Simulation summary

At the SevenNet-l3i5 (machine-learned potential) level, PdNiSe2 in Pnnm shows an average volume per atom of 17.5 Å³ per atom. According to r2SCAN+rVV10, the In_{Mo} defect in MoTaS3Te in P2/m (1 in 4) has a N(E) within ~0.4 eV of E_F of 0.419 states/eV per atom. At the r2SCAN level, MnCrV2 in Fm-3m shows a formation enthalpy of -0.06 eV atom⁻¹. According to HSE03, the (110) surface of HfFeIrGa in F-43m (6.5 Å film) (remark: doubtful: this k-mesh is coarse for a metal) has a work function φ of 4.44 eV. According to PBEsol, Cl substituting for Si in SiN2 in Pa-3 (1 in 16) has a total spin moment per cell of 1 μB and a highest spin moment of any atom of 0.267 μB. According to vdW-DF-cx, the Pt_{Ir} defect in IrLaCa2Sr in P2/m (1 in 6) has a N(E) within ~0.4 eV of E_F of 0.688 states/eV per atom. At the HSE06 level, the He_{i}[0] defect in AlNiTa4 in P4/mcc (24-atom cell) shows a N(E) within ~0.4 eV of E_F of 0.467 states/eV per atom. According to SevenNet-0 (machine-learned potential), CrIr8 in I4/mmm has a formation enthalpy of -0.12 eV atom⁻¹. At the r2SCAN+SOC level, the As_{Sc}[0] defect (5-fold site) in Sc10As3Se3 in P-62m (32-atom cell, from the pure elements) (remark: doubtful: it includes the strain energy of another functional's geometry) shows an E_form of -0.26 eV. According to r2SCAN, a neutral Mn vacancy (9-fold site) in Mn12Ge5 in R32 (34-atom cell) has a N(E) within ~0.4 eV of E_F of 0.662 states/eV per atom, a spin polarization around the Fermi energy of -46.52 %, a total spin moment per cell of 80.32 μB and a highest spin moment of any atom of 3.860 μB. At the r2SCAN level, the V_{Sn}[0] defect (next to 6 Sn and 6 Ti) in TiNbCSn in P-6m2 (32-atom cell) shows an avg. 1NN radial relaxation around the defect (+ outward, − inward) of -0.001 Å and a maximum atomic displacement in the host lattice of 0.047 Å. According to PBEsol+D3, Br substituting for S in Cu2HgSnS2Se2 in C2 (1 in 8) (remark: doubtful: it includes the strain energy of another functional's geometry) has a ΔE_sub of 0.49 eV. At the HSE06 level, the (10-11) face of Zr3O2 in R-3c (13.8 Å film) shows a N(E) within ~0.2 eV of E_F of 0.337 states/eV per atom. According to r2SCAN-L, a neutral Al-on-Sb antisite (next to 1 Al and 3 In) in InAl5P4Sb2 in P3m1 (48-atom cell, from the pure elements) (remark: doubtful: it includes the strain energy of another functional's geometry) has an E_form of 0.31 eV. At the HSE06 level, the (10-10) surface of Ba2MgAu6Si in R-3m (7.8 Å film) shows a calculated band gap of 0.00 eV. According to HSE06, the V_{Pd}[0] defect (next to 8 Pd and 4 Sr) in Pd6TiSr in P4/mmm (32-atom cell) has a N(E) within ~0.4 eV of E_F of 0.302 states/eV per atom. According to PBEsol, the (100) surface of CsRbH2Cl4 in I422 (3.6 Å film) has an E_vac − E_VBM of 6.91 eV. At the r2SCAN+D3(BJ)-ATM level, the (001) surface of TiNb10 in C2/m (18.5 Å film) shows a N(E) within ~0.2 eV of E_F of 1.386 states/eV per atom. According to r2SCAN+SOC, In3AuSr2 in Cm has a N(E) within ~0.2 eV of E_F of 0.451 states/eV per atom. According to r2SCAN+SOC, the (1 1 0) face of ordered Ba1.5Ca0.5Mg in P4/mmm (9.0 Å film) has a work function φ of 2.50 eV. At the EAM (force field) level, Al2Cu3Co2 in R3m shows an elastic stiffness constant C44 of 25.77 GPa, an isotropic Poisson ratio (VRH) of 0.340, a longitudinal wave velocity of the polycrystalline aggregate of 4.331 km s⁻¹, a polycrystalline transverse sound velocity of 2.134 km s⁻¹ and an elastic-constant Debye temperature T_D of 303.9 K. At the PBEsol level, NiFe in I41/amd shows an average volume per atom of 10.8 Å³ per atom. In the lab, NiFe (P4/mmm) shows a volume of 11.49 Å³/atom (diffraction). At the r2SCAN level, Mg substituting for In (8-fold site) in La3Zn8In3 in C2/m (1 in 6) shows a unit cell dimension a of 14.42 Å, a unit cell dimension b of 9.609 Å, a lattice parameter c of 4.511 Å, an average distance from the impurity site to the 2 nearest atoms of 2.668 Å and a ΔV_atom/V_atom of -0.399 %. According to PBEsol, the (110) surface of BaLa2Zn3 in P4/mmm (10.7 Å film) has a surface energy σ of 0.71 J/m^2. According to HSE06, the (1 0 0) face of ordered Cd0.8Zn0.2S0.8Te0.2 in I-4m2 (8.3 Å film) has a calculated band gap of 1.78 eV. According to HSE06, the B_{As}[0] defect in AlGa2BAs4 in P-42m (64-atom cell) has a calculated largest energy gap near the Fermi level of 0.971 eV and a calculated HOMO-LUMO energy gap ΔE_HL of 0.000 eV. At the r2SCAN level, the Ta_{Ga} defect in rock-salt GaN in Fm-3m (1 in 27) shows a ΔE_sub of -0.03 eV. At the r2SCAN level, Pt2Ir2La2P3 in I-4m2 shows a formation enthalpy of -1.26 eV atom⁻¹. According to DD-RSH-CAM, ordered Ba0.25Sr0.75O2 in Pmm2 has a median of the optical transition energies of 14.04 eV. According to EAM (force field), Au3CuNi5 in Imm2 has a bulk elastic modulus of 124 GPa. At the HISS level, the (0 0 1) face of Bi2O2S in Pnnm (9.5 Å film) shows a calculated E_g (direct) of 1.701 eV. At the r2SCAN level, the (0 0 1) face of GaIn6Mg5 in Immm (20.2 Å film) shows a nearest-neighbor distance averaged over all atoms of 3.094 Å, a height difference between the highest and lowest nuclei in the film of 18.17 Å and a smallest interatomic separation of 3.017 Å.